Simulation summary

formula & space group & system & experiment & theory & remark & computed band gap [eV] \\
\hline
C$_{8}$H$_{18}$N$_{2}$Te$_{4}$ & #12 & - & - & HSE06+D3(BJ) & - & 1.48 \\
Heusler GaCo$_{2}$Fe & - & biaxially strained by +1.6% in the (001) plane & unstrained GaCo2Fe (Fm-3m): band gap 0 eV (metallic, no gap) & mBEEF & - & 0.00 \\
Ga$_{2}$Ru & #70 & biaxially strained by -0.5% in the (001) plane & unstrained Ga2Ru (Fddd): optical gap 0.85 eV (300 K, direct) & B3PW91 & - & 0.93 \\
ordered Hg$_{0.25}$Cd$_{0.75}$S$_{0.75}$Te$_{0.25}$ & #160 & fixed HgZn$_{3}$S$_{3}$Te cell & - & DFT-LDA & - & 0.00 \\
Ag3ReF7 & Cm & - & - & r2SCAN meta-GGA & - & 0.59 \\
ZrSrO$_{3}$ & #62 & biaxially strained by +3% in the (100) plane & - & PBE0 & - & 5.73 \\
LaAgIn2Al & I-4m2 & - & - & HSE06 hybrid DFT & - & 0.00 \\
infinite-layer NiLaO$_{2}$ & - & uniaxial [001] strain of +1.6% & - & HISS & - & 0.00 \\
C$_{12}$H$_{12}$N$_{2}$Te$_{2}$ & #2 & uniaxial [001] strain of +1.2% & - & HSE06+D3(BJ) & - & 2.14 \\
beta-BBO (BaB$_{2}$O$_{4}$) & - & uniaxial [0001] strain of +2% & unstrained BaB2O4 (β, R3c): band gap 6.2 eV & DFT-LDA & - & 4.60 \\
ordered BeZnS$_{0.5}$Te$_{1.5}$ & #25 & at 2 GPa & - & B1WC & - & 2.35 \\
laitakarite (Bi$_{4}$Se$_{3}$) & - & uniaxial [0001] strain of -2.4% & - & HSEsol & - & 0.00 \\
LaZrPd6 & P4/mmm & -0.75% uniaxial strain along [100] & - & HSE06 hybrid DFT & - & 0.00 \\
MoLiPO & #51 & - & - & HSE06 hybrid DFT & - & 0.00 \\
ZnS & #63 & - & ZnS (phase not stated): band gap 3.54 eV (bulk) & r2SCAN0+SOC & - & 2.17 \\
GaAgSO & #1 & P1 atomic arrangement with 55% mixed pairs & - & evGW@r2SCAN & doubtful: a label or description may not fit the structure that was computed & 2.11 \\
ordered AgAl$_{0.25}$Ga$_{0.75}$Te$_{2}$ & #1 & - & - & r2SCAN meta-GGA & - & 0.90 \\
GaMg$_{2}$ & #190 & at 8 GPa & - & DFT (PBEsol) & - & 0.00 \\
C8H16N2O8S2 & P-1 & -1.5% uniaxial strain along [001], other dimensions held & - & HSE06+D3 & - & 4.74 \\
RhSmP & #109 & fixed LaRhP cell & - & DFT (PBEsol) & - & 0.00 \\
SnPb$_{3}$Hg$_{2}$S$_{6}$ & #156 & - & - & N12-SX & - & 0.40 \\
Ga$_{4}$In$_{2}$Te$_{5}$Se & #8 & - & - & HSE06+D3 & - & 1.56 \\
NiTe$_{5}$ & #65 & - & - & vdW-DF3-opt2 & - & 0.00 \\
InCs$_{3}$F$_{6}$ & #139 & fixed Cs$_{3}$TlF$_{6}$ cell & - & HSE06 hybrid DFT & - & 6.62 \\
Cu$_{2}$Ru & #164 & - & - & HSE06 hybrid DFT & - & 0.00 \\
NbRhAl5 & P4/mmm & - & - & HSEsol & - & 0.00 \\
GaPt$_{2}$Fe & #123 & - & - & MS-PBEl & - & 0.00 \\
RhCa$_{2}$ & #225 & - & - & optB88-vdW & - & 0.00 \\
FeSbP & #31 & fixed RuSbP cell & - & mTASK & - & 0.16 \\
rock-salt YN & Fm-3m & -0.75% uniaxial strain along [001] & unstrained YN (Fm-3m): band gap 1.5 eV & GW (G₀W₀@HSE06) & - & 1.10 \\
InPt$_{5}$Ge & #123 & biaxially strained by -0.75% in the (001) plane & - & DFT (PBEsol) & - & 0.00 \\
HgZn$_{2}$Se$_{2}$Te & #8 & fixed Cd$_{2}$HgSe$_{2}$Te cell & - & CAM-B3LYP & - & 2.94 \\